{"compound": "hexagonal Rb3Sb", "space_group": "P63/mmc", "method": "PBE0@PBE", "calculated Eg^dir [eV]": 1.422, "expt.": "Rb3Sb (cubic, Li3Bi type, Fm-3m): band gap 1.0 eV (p-type)"}
{"compound": "MgZn4O5", "space_group": "Cm", "system": "+1% biaxial strain in the (100) plane", "method": "rSCAN", "calculated Eg^dir [eV]": 1.589, "expt.": "Zn0.8Mg0.2O (alloy, Fm-3m): smallest direct gap 4.73 eV (film, abstract says band gap)"}
{"compound": "SnSi11", "space_group": "Pmm2", "system": "fixed GeSi11 cell", "method": "r2SCAN", "calculated Eg^dir [eV]": 0.384}
{"compound": "LiC", "space_group": "Immm", "method": "PBE", "calculated Eg^dir [eV]": 3.477}
{"compound": "rhombohedral SbI3", "space_group": "R-3", "method": "LDA+SOC", "calculated Eg^dir [eV]": 1.535, "expt.": "band gap 2.2 eV"}
{"compound": "ScBiO2Te", "space_group": "I4mm", "system": "-2% biaxial strain in the (110) plane", "method": "r²SCAN0", "calculated Eg^dir [eV]": 3.385}
{"compound": "cesium lead iodide", "space_group": "Pm-3m", "system": "under 2 GPa pressure", "method": "HSE06@PBE", "calculated Eg^dir [eV]": 1.402}
{"compound": "AlB3N2P2", "space_group": "Cm", "method": "GFN1-xTB (tight binding)", "calculated Eg^dir [eV]": 0.838}
{"compound": "anatase hafnium oxide", "space_group": "I4_1/amd", "method": "HSE06@PBE", "calculated Eg^dir [eV]": 6.453, "expt.": "HfO2 (monoclinic, P21/c): smallest direct gap 5.61 eV (powder, 300 K, diffuse reflectance)"}
{"compound": "Sr2TiZrO6", "space_group": "P4/mmm", "system": "under 3 GPa pressure", "method": "LAK", "calculated Eg^dir [eV]": 2.766}
{"compound": "ScAl4BN6", "space_group": "P3m1", "method": "PBEsol", "calculated Eg^dir [eV]": 2.332}
{"compound": "Hf3TiO8", "space_group": "P-4m2", "system": "fixed Hf3ZrO8 cell", "method": "LDA", "calculated Eg^dir [eV]": 2.226}
{"compound": "Ti2Sn3S5Se5", "space_group": "P3m1", "system": "under biaxial strain of +3% in the (0001) plane, other dimensions fixed", "method": "optB88-vdW", "remark": "doubtful: the gap is so narrow that the bands may be crossed or inverted", "calculated Eg^dir [eV]": 0.095}
{"compound": "Li2TaNbO6", "space_group": "R3", "system": "biaxially strained by -1.5% in the (0001) plane", "method": "PBE", "calculated Eg^dir [eV]": 4.117}
{"compound": "HfSnO4", "space_group": "P2/c", "method": "HSE06@PBE", "calculated Eg^dir [eV]": 5.216}
{"compound": "KLaTi2O6", "space_group": "Amm2", "method": "HSE06", "calculated Eg^dir [eV]": 3.583}
{"compound": "Cd2SSe", "space_group": "P3m1", "method": "GW (G0W0 from PBEsol)", "calculated Eg^dir [eV]": 1.333}
{"compound": "Al3P2As", "space_group": "Imm2", "system": "under biaxial strain of +2.4% in the (001) plane, other dimensions fixed", "method": "LDA", "calculated Eg^dir [eV]": 1.533}
{"compound": "ZrAsBr", "system": "2D sheet", "method": "HSE06", "calculated Eg^dir [eV]": 2.663}
{"compound": "Ga2PAs", "space_group": "Cm", "method": "HSEsol", "calculated Eg^dir [eV]": 1.622, "expt.": "GaP0.5As0.5 (alloy, F-43m): smallest direct gap 2.04 eV (polycrystal, 1e+17 carriers per cm³, 300 K, electroreflectance)"}
{"compound": "W4Se7Te", "space_group": "Pm", "system": "-0.8% biaxial strain in the (001) plane", "method": "HSE06@PBE", "calculated Eg^dir [eV]": 1.514}
{"compound": "Bi2Sb2SeTe5", "space_group": "Cm", "method": "LAK", "calculated Eg^dir [eV]": 0.267}
{"compound": "titanium orthosilicate", "space_group": "P-42_1m", "method": "HSEsol", "calculated Eg^dir [eV]": 3.236}
{"compound": "GeSnS4", "system": "2D sheet, fixed GeSnSe4 cell", "method": "HSE06+D3(BJ)", "calculated Eg^dir [eV]": 2.098}